Simulation summary

According to r2SCAN, GaCuRu$_2$Sc$_4$ (R$\bar{3}$m, rhombohedral) has a field gradient Vzz (Cu) of 0.21 ×10²¹ V/m², a field gradient's asymmetry (Cu) of 0.00, a quadrupole coupling size (Cu) of 1.13 MHz, a highest NQR line (Cu) of 0.565 MHz, a field gradient Vzz (Ga) of -0.24 ×10²¹ V/m² and a field gradient's asymmetry (Ga) of 0.00.

At the r2SCAN level, BaMg2Ag4Zn (R-3m) shows a volume of 23 Å³/atom.

At the r2SCAN+U level, MgCoO(PO4) (P-1) shows an elastic constant (C45) of 5.9 GPa, an elastic constant (C46) of 11.5 GPa and an elastic constant (C56) of 10.7 GPa.

According to r2SCAN+rVV10, LaCsTe$_4$ (P4/nbm, tetragonal) has a formation energy of -1.2 eV/atom.

According to r2SCAN+rVV10, C$_{22}$H$_{32}$NiO$_4$P$_2$S$_4$ (P$\bar{1}$, triclinic) has an elastic constant (C24) of -4.0 GPa, an elastic constant (C25) of 1.9 GPa, an elastic constant (C26) of 0.8 GPa, an elastic constant (C34) of -4.1 GPa, an elastic constant (C35) of 3.0 GPa and an elastic constant (C36) of -1.2 GPa.

According to HSE06, CrPd$_3$Se$_4$ (P$\bar{4}$3m, cubic) has a sizes of the largest moments within atomic spheres (Cr) of 2.17 μB and a sizes of the largest moments within atomic spheres (Se) of 0.22 μB.

At the r2SCAN+rVV10 level, NbOI$_2$ (C2, monoclinic) shows an electrons per atom (filled shells, Nb 4d) of 3.3, a band centre from the valence band top (filled shells, Nb 4d) of -2.88 eV, an electrons per atom (filled shells, O 2p) of 4.7, a band centre from the valence band top (filled shells, O 2p) of -4.14 eV, an electrons per atom (filled shells, I 5p) of 5.1 and a band centre from the valence band top (filled shells, I 5p) of -2.48 eV.

At the HSE06 level, OsLa$_7$Br$_{12}$ (R$\bar{3}$, rhombohedral) shows a calculated band gap of 0.4 eV.

At the r2SCAN level, Y3In5 (Cmcm) shows a states at the Fermi level per eV per atom of its element (Y 4d) of 0.74, a states at the Fermi level per eV per atom of its element (In 5s) of 0.032 and a states at the Fermi level per eV per atom of its element (In 5p) of 0.27.

At the r2SCAN level, InHf$_4$GeC$_2$ (P$\bar{6}$m2, hexagonal) shows a states at the Fermi level of 0.34 per eV per atom.

At the r2SCAN level, Ga$_4$Ag$_4$Mg$_3$ (C2/m, monoclinic) shows a plasma frequency of 5.72 eV, a rms Fermi velocity of 8.45 ×10⁵ m/s, a resistivity times mean free path of 13.9 ×10⁻¹⁶ Ω m², a lowest plasma frequency of 4.62 eV, a highest plasma frequency of 6.42 eV and a resistivity times mean free path along best axis of 11.6 ×10⁻¹⁶ Ω m².

According to r2SCAN, ZnAl2S4 (Pm) has a volume of 21 Å³/atom. Experimentally, ZnAl2S4 (Fd-3m) has a volume of 17.88 Å³/atom (diffraction).

At the r2SCAN+rVV10 level, InK$_6$S$_4$ (P6$_3$mc, hexagonal) shows a mean Bader basin volume (K) of 24.2 Å³, a mean Bader basin volume (In) of 19.1 Å³ and a mean Bader basin volume (S) of 40.7 Å³.

At the r2SCAN level, Sc$_5$ON$_4$ (Immm, orthorhombic) shows a mean Bader basin volume (Sc) of 8.8 Å³, a mean Bader basin volume (O) of 12.7 Å³ and a mean Bader basin volume (N) of 14.0 Å³.

According to r2SCAN+U, NpTl$_2$O$_4$ (I4/mmm, tetragonal) has a formation energy of -2.1 eV/atom.

According to r2SCAN+rVV10, Sn$_4$InTe$_5$ (Immm, orthorhombic) has a nearest neighbours (In–Te) of 3.14 Å and a nearest neighbours (Sn–Te) of 3.14 Å.